- zinc-blende SiGe (F-43m): PBEsol volume 21.3 Å³/atom
- Ba<sub>5</sub>CaLiN<sub>2</sub>Na (Amm2, orthorhombic): PET-OMAD-S (machine-learned potential) volume 38.0 Å³/atom
- AsBe<sub>3</sub>P (Pmm2, orthorhombic): SevenNet-0 (machine-learned potential) volume 13.8 Å³/atom
- CoRh (Pmmn, orthorhombic): LDA volume 11.8 Å³/atom
- Mg<sub>3</sub>O<sub>5</sub>Si (P4/nmm, tetragonal): SevenNet-l3i5 (machine-learned potential) volume 10.8 Å³/atom
- Al<sub>2</sub>BiSbW<sub>2</sub> (Amm2, orthorhombic): PET-OMat-S (machine-learned potential) volume 18.2 Å³/atom
- CsH<sub>2</sub>O<sub>4</sub>P (P2<sub>1</sub>/m, monoclinic): r2SCAN+rVV10 volume 13.8 Å³/atom [experiment: volume = 14.67 Å³/atom (diffraction)]
- AlH<sub>6</sub>K<sub>2</sub>Na (Fm-3m, cubic): PET-OMat-S (machine-learned potential) volume 13.4 Å³/atom
- SnHfSiO6 (P2): PBEsol volume 20.0 Å³/atom
- AlGa3P4 (P-43m): PET-MAD-S 1.6 (machine-learned potential) volume 20.3 Å³/atom
- alpha-Bi<sub>2</sub>Mg<sub>3</sub> (P-3m1, trigonal): r2SCAN volume 28.0 Å³/atom
- AlInN<sub>5</sub>Sc<sub>3</sub> (Imm2, orthorhombic): MACE-MPA-0 (machine-learned potential) volume 11.2 Å³/atom
- AlInO<sub>3</sub> (P6<sub>3</sub>/mmc, hexagonal): PET-MAD-S 1.6+D3(BJ) (machine-learned potential) volume 10.8 Å³/atom
- Mn<sub>2</sub>Sb (P4/nmm, tetragonal): SevenNet-l3i5 (machine-learned potential) (remark: not the ground state) volume 16.6 Å³/atom
- As<sub>4</sub>S<sub>3</sub>Se<sub>3</sub> (Cm, monoclinic): PET-MAD-S 1.6+D3(BJ) (machine-learned potential) volume 23.3 Å³/atom
- NiPtSi<sub>2</sub> (Pmc2<sub>1</sub>, orthorhombic): PBEsol volume 13.3 Å³/atom
- FeMo<sub>3</sub> (Fm-3m, cubic): PBE volume 14.8 Å³/atom
- GeSb2S2Te2 (R3m): rev-vdW-DF2 volume 27.0 Å³/atom
- BrCsI<sub>2</sub>Pb perovskite (P4/mmm, tetragonal): r2SCAN volume 47.8 Å³/atom [experiment: BrCsI2Pb (P21/m): volume = 48.16 Å³/atom (295 K, diffraction)]
- CN<sub>2</sub>NbZr<sub>2</sub> (Cm, monoclinic): PBEsol volume 12.5 Å³/atom
- AlB<sub>3</sub>P<sub>4</sub> (P-43m, cubic): SCAN volume 13.8 Å³/atom
- Al<sub>2</sub>Ge<sub>2</sub>S<sub>5</sub> (P-3m1, trigonal): rev-vdW-DF2 volume 19.0 Å³/atom
- CuInSSe (P3m1, trigonal): PBEsol volume 22.6 Å³/atom
- Ag<sub>2</sub>O<sub>4</sub>Se (Fddd, orthorhombic): PBEsol volume 14.5 Å³/atom [experiment: volume = 14.60 Å³/atom (diffraction)]
- BrClK<sub>2</sub> (R-3m, rhombohedral): MACE-MPA-0 (machine-learned potential) volume 35.1 Å³/atom
- MnP-type GeNi: PET-OMat-S (machine-learned potential) volume 13.6 Å³/atom [experiment: volume = 13.40 Å³/atom (diffraction)]
- WSeTe (P-3m1): LDA volume 21.6 Å³/atom
- Cd<sub>4</sub>OS<sub>3</sub>SbY (Pmmm, orthorhombic): PBE volume 23.8 Å³/atom
- Al<sub>3</sub>BP<sub>4</sub> (Cc, monoclinic): r2SCAN volume 18.1 Å³/atom
- Ga<sub>2</sub>InN<sub>4</sub>Sc (Pm, monoclinic): PET-MAD-S 1.6+D3(BJ) (machine-learned potential) volume 12.9 Å³/atom
- HfTiSe2Te2 (Pm): r2SCAN+D3(BJ) volume 26.2 Å³/atom
- Ge<sub>2</sub>O<sub>6</sub>Sn (C2, monoclinic): PBEsol volume 14.7 Å³/atom